First-principles data

Compound	Symmetry	Case	Theory	Remark	Result	expt.
Ta$_{2}$SiSe$_{2}$	-	ultrathin sheet, using the Ta$_{2}$SiS$_{2}$ cell parameters	PBE	-	average DOS within approximately ±0.2 eV of the Fermi level 0.327 states/eV per atom	-
trigonal Cr$_{3}$Mo$_{4}$TiN$_{8}$	P3m1	(0001) biaxial strain, ε$_{∥}$ = -4.5%, ε$_{⊥}$ = 0	r²SCAN	-	average DOS within approximately ±0.4 eV of the Fermi level 0.448 states/eV per atom; E(ε) − E(0) 107.6 meV per atom; avg. in-plane stress (+ = tension) -45.52 GPa	-
Mg2TiGeO6	R3	-	MACE-MPA-0 (machine-learned potential)	without LO-TO splitting	highest optical phonon frequency at Γ 684 1/cm	-
GeSe	-	ultrathin sheet, biaxially strained in plane by +2%	PBEsol	-	minimum optical phonon frequency ω$_{min}$ at the Γ point (imaginary modes negative) 70.40 1/cm	-
tetragonal TiSn$_{2}$N$_{2}$O	I4/mmm	-	SevenNet-l3i5 (machine-learned potential)	-	C11 156.1 GPa; C12 12.80 GPa; C13 24.32 GPa; C33 59.83 GPa; C44 -31.13 GPa	-
GaTe	-	sheet	SevenNet-0 (machine-learned potential)	-	in-plane ⟨Y$_{2D}$⟩ 47.82 N/m	-
trigonal MoZrCN	P3m1	uniaxial [0001] strain of +3%	PBEsol	-	atomic volume 11.4 Å^3/atom	-
rhombohedral TiBaO$_{3}$	-	biaxial ε$_{∥}$ = +3%, (0001) plane	PET-MAD-S 1.6+D3(BJ) (machine-learned potential)	-	atomic volume 13.5 Å^3/atom	unstrained TiBaO3 (R3m): volume 12.84 Å³/atom (diffraction)
tetragonal SnHfO$_{4}$	P4/mmm	-	PBEsol	-	atomic volume 10.8 Å^3/atom	-
hexagonal MoSSe	P6$_{3}$mc	(0001) biaxial strain, ε$_{∥}$ = +2.25%, ε$_{⊥}$ = 0	LDA	-	calculated minimum direct band gap 1.428 eV	-
BePTe$_{3}$	-	ultrathin sheet	PBEsol	-	electron affinity 4.53 eV	-
orthorhombic ordered GaP$_{0.5}$As$_{0.5}$	Ima2	-	PBEsol	-	calculated energy gap 1.00 eV	GaP0.5As0.5 (alloy, F-43m): band gap 2.05 eV
Al8BC5	R-3m	-	PBE	doubtful: it includes the strain energy of another functional's geometry	heat of formation -0.07 eV per atom	-
orthorhombic Al$_{3}$InP$_{3}$As	Pmm2	-	PBE	-	atomic volume 22.8 Å^3/atom	-
hexagonal BiInCo$_{4}$	P$\bar{6}$m2	-	PBEsol	-	heat of formation 0.38 eV per atom	-
Ga4AlAsPSb3	P1	P1 order with 80% unlike pairs	PBE	-	lattice parameter a 7.302 angstrom; b 8.460 angstrom; unit cell dimension c 9.441 angstrom; ρ 4.846 g/cm3; mean nearest-neighbor separation 2.527 angstrom	-
tetragonal CuLaOSe	P4/nmm	biaxial ε$_{∥}$ = -1.5%, (110) plane	AM05	-	atomic volume 17.4 Å^3/atom	unstrained CuLaOSe (P4/nmm): volume 18.19 Å³/atom (diffraction)
orthorhombic Cu$_{2}$Co$_{3}$	Immm	uniaxial [100] strain of -0.8%	LDA	-	atomic volume 10.3 Å^3/atom	-
monoclinic MoW$_{2}$Si$_{6}$	C2/m	-	LDA+SOC	-	average DOS within approximately ±0.2 eV of the Fermi level 0.085 states/eV per atom	-
cubic AlRu$_{2}$W	Fm$\bar{3}$m	-	MACE-MPA-0 (machine-learned potential)	-	isotropic shear modulus μ (Hill approximation) 84.46 GPa; VRH Young's modulus 231.7 GPa; C11 355.4 GPa; C12 272.5 GPa; C44 135.5 GPa; Poisson's ratio ν$_{H}$ in the Hill approximation 0.371	-
Mo2ReS5Se	-	sheet, +1% uniaxial strain along a shortest lattice vector	WC	doubtful	workfunction 4.41 eV	-
trigonal Cd$_{4}$SrBaAs$_{4}$	P$\bar{3}$m1	-	r²SCAN	-	lattice parameter a 4.517 angstrom; unit cell dimension c 15.19 angstrom; ρ 6.026 g/cm3; mean nearest-neighbor separation 2.846 angstrom; distance from barium to the closest atom in its first coordination shell 3.317 angstrom; distance from barium to the furthest atom in its first coordination sphere 3.317 angstrom	-
GaSe	-	ultrathin sheet	SevenNet-0 (machine-learned potential)	-	in-plane ⟨Y$_{2D}$⟩ 51.82 N/m	-
cubic TcN	Pm$\bar{3}$m	at 6 GPa	PBE	-	average DOS within approximately ±0.2 eV of the Fermi level 0.647 states/eV per atom	-